First-principles data

With r2SCAN+SOC, we obtain for Ru₄C₂SSe in P6̄m2 a V/N of 12.9 A^3/atom.

Calculations on Cu2Al2SeS3 in C2 with r2SCAN+D3(BJ)-ATM yield a V/N of 18.9 A^3/atom.

Calculations on Pb6SSe5 in C2/m with r2SCAN yield a V/N of 29.0 A^3/atom.

Calculations on ZrV₂N₃ in P4/nmm with mBEEF yield a V/N of 10.0 A^3/atom.

Calculations on Cu₄In in I4/m with SG4 yield a V/N of 13.2 A^3/atom.

Calculations on Ba₂In₂O₅ in I4̄2m with r2SCAN+D3(BJ) yield a V/N of 17.2 A^3/atom. As measured, Ba2In2O5 (Ima2) has a volume of 16.97 Å³/atom (diffraction).

Calculations on RhPt₅ in C2/m with r2SCAN+SOC yield a V/N of 15.0 A^3/atom.

With SOGGA, we obtain for Cd4HgSSe4 in R3m (-0.8% biaxial strain in the (0001) plane) a V/N of 27.1 A^3/atom.

With SG4, we obtain for In₂Ga₂AsP₂Sb in P2 a V/N of 25.2 A^3/atom.

Calculations on cristobalite-like GeSe₂ in I4̄2d with r2SCAN yield a V/N of 28.1 A^3/atom.

With TM, we obtain for HfAuIn in F4̄3m a V/N of 21.7 A^3/atom.

Calculations on Zr2AlC in C2/m with HSE03 yield a V/N of 17.2 A^3/atom.

Calculations on Pb₄SeTe₃ in P4/mmm ((110) in-plane biaxial strain of -3%) with MACE-MPA-0 (machine-learned potential) yield a V/N of 32.5 A^3/atom.

With EAM (force field), we obtain for NiAg7 in Fm-3m a V/N of 16.5 A^3/atom.

With MACE-MPA-0 (machine-learned potential), we obtain for Li₅AgCu₄ in Cmmm (ε_[100] = -2.25%, uniaxial) a V/N of 14.2 A^3/atom.

With PET-OMAD-S (machine-learned potential), we obtain for CaMg3 in Fm-3m a V/N of 25.3 A^3/atom.